First-principles data

formula & space group & case & method & remark & highest-frequency Γ mode without LO–TO splitting [cm⁻¹] & lab value \\
\hline
orthorhombic Cd1 Se1 Te1 Zn1 & Pmm2, #25 & - & Stillinger-Weber (force field) & without LO-TO splitting & 302 & - \\
rhombohedral ordered In0.5Ga0.5Se & R3m, #160 & uniaxial ε_[1-100] = +4.5%, ε⊥ = 0 & rev-vdW-DF2 & without LO-TO splitting & 247 & - \\
CaLa2Hf & P-3m1 & - & optB88-vdW & without LO-TO splitting & 117 & - \\
hexagonal indium sulfide (InS) & P-6m2, #187 & under biaxial strain of +3% in the (0001) plane & DFT (LDA) & without LO-TO splitting & 278 & unstrained InS (Pnnm): highest zone-centre phonon = 317.6 cm⁻¹ (single crystal, 300 K, Raman scattering) \\
WSiC2 & P3m1 & - & PET-OMat-S (machine-learned potential) & without LO-TO splitting & 782 & - \\
Sn2GeSi & P-4m2 & - & DFT-PBEsol & doubtful: the k-mesh, or the interpolation on it, may be too coarse; without LO-TO splitting & 322 & - \\
cubic ordered Cs0.5K0.5 & Pm-3m, #221 & under biaxial strain of -3% in the (001) plane & PET-OMat-S (machine-learned potential) & without LO-TO splitting & 57 & - \\
tetragonal perovskite BaTiO3 & - & under biaxial strain of -2.4% in the (001) plane & DFT-PBE & without LO-TO splitting & 644 & unstrained BaTiO3 (P4mm): highest zone-centre phonon = 515 cm⁻¹ (single crystal, Raman) \\
HfZrO4 & P-4m2 & at 2 GPa & DFT-PBE & without LO-TO splitting & 647 & - \\
ZrTaSi4 & Amm2 & - & SevenNet-0 (machine-learned potential) & without LO-TO splitting & 363 & - \\
In3Ga2SbN6 & P3m1 & - & PET-OMAD-S (machine-learned potential) & without LO-TO splitting & 645 & - \\
trigonal intermetallic GaAl2 & P-3m1, #164 & +2.4% biaxial strain in (0001), no Poisson relaxation & DFT (LDA) & without LO-TO splitting & 253 & - \\
SiHfSe4 & Cmmm & - & DFT-PBE & without LO-TO splitting & 357 & - \\
Al2Ru & Fm-3m & - & DFT-PBEsol & without LO-TO splitting & 326 & - \\
tetragonal scandium gallium aluminum nitride (ScGaAl2N4) & P-42m, #111 & - & DFT-PBEsol & without LO-TO splitting & 699 & - \\
rhombohedral ordered Sc0.5Ga0.5N & R-3m, #166 & under biaxial strain of -0.5% in the (0001) plane & DFT-PBE & without LO-TO splitting & 626 & - \\